A15 V<sub>3</sub>Ge in Pm-3n, +2.4% uniaxial deformation along [110], cell otherwise fixed | r2SCAN+rVV10 | calculated bandgap: 0.0 eV; vs measured: unstrained V3Ge (Pm-3n): band gap 0 eV (a metal, no gap)
Pb2Sb2O7 in C2/m, on the lattice of Ca2Sb2O7 | HSE06 | calculated bandgap: 2.4 eV
SrCu2O2 in I41/amd, +2% uniaxial strain along [001] | B1WC | calculated bandgap: 3.0 eV; vs measured: unstrained SrCu2O2 (tetragonal, I41/amd): band gap 3.3 eV (direct)
SrF2 in P-62m, on the lattice of BaF2 | LDA | calculated bandgap: 5.9 eV
Nb3As in Pm-3n | revTPSS | calculated bandgap: 0.0 eV; vs measured: Nb3As (Ti3P type, P42/n): band gap 0 eV (a metal, no gap)
SnPb5O8 in P-1 | r2SCAN+rVV10 | calculated bandgap: 2.9 eV
In<sub>4</sub>GaAs<sub>3</sub>Sb<sub>2</sub> in R3m | B3LYP | calculated bandgap: 0.4 eV
lead mercury zinc telluride PbHg<sub>2</sub>ZnTe<sub>4</sub> in Pmm2 | PBE0 | calculated bandgap: 1.3 eV
Cu<sub>2</sub>SiS<sub>2</sub>Te in Imm2 | HSEsol | calculated bandgap: 1.5 eV
Mo<sub>2</sub>SSe<sub>2</sub>Te in P3m1, fixed Sn<sub>2</sub>SSe<sub>2</sub>Te cell | HSE06 | calculated bandgap: 0.0 eV
Ba4BiSbO8 in Cmmm | evGW0@PBEsol | calculated bandgap: 2.9 eV
intermetallic RhNiAg<sub>4</sub> in Pmmm, fixed RhPdAg<sub>4</sub> cell | optB86b-vdW | calculated bandgap: 0.0 eV